{"formula": "rhombohedral PbAg2Se2O8", "sg": "R-3m", "xc": "DFT (PBEsol)", "remark": "without LO-TO splitting", "highest zone-center phonon [cm⁻¹]": 820}
{"formula": "tetragonal SnZn3Te4", "sg": "I-42m", "xc": "DFT (PBEsol)", "remark": "without LO-TO splitting", "highest zone-center phonon [cm⁻¹]": 185}
{"formula": "Rb2Au2Se3S", "sg": "Amm2", "xc": "r2SCAN meta-GGA", "remark": "without LO-TO splitting", "highest zone-center phonon [cm⁻¹]": 310}
{"formula": "trigonal AlIn2NAs2", "sg": "P3m1", "xc": "SevenNet-l3i5 (machine-learned potential)", "remark": "without LO-TO splitting", "highest zone-center phonon [cm⁻¹]": 616}
{"formula": "orthorhombic Pt5V", "sg": "Cmmm", "case": "in the unit cell of TiPt5", "xc": "r2SCAN meta-GGA", "remark": "without LO-TO splitting", "highest zone-center phonon [cm⁻¹]": 213}
{"formula": "tetragonal ZnCuAgGeTe4", "sg": "I-4", "case": "biaxially strained by +1.5% in the (001) plane", "xc": "DFT (PBEsol)", "remark": "without LO-TO splitting", "highest zone-center phonon [cm⁻¹]": 211}
{"formula": "rock-salt PbTe", "sg": "Fm-3m", "case": "+1.5% [110] uniaxial strain", "xc": "r2SCAN meta-GGA", "remark": "without LO-TO splitting", "highest zone-center phonon [cm⁻¹]": 22, "measured": "unstrained PbTe (Fm-3m): highest zone-centre phonon = 31.69 cm⁻¹ (300 K, zone-centre TO phonon)"}
{"formula": "hexagonal NaGeSb", "sg": "P63mc", "xc": "MACE-MPA-0 (machine-learned potential)", "remark": "without LO-TO splitting", "highest zone-center phonon [cm⁻¹]": 181}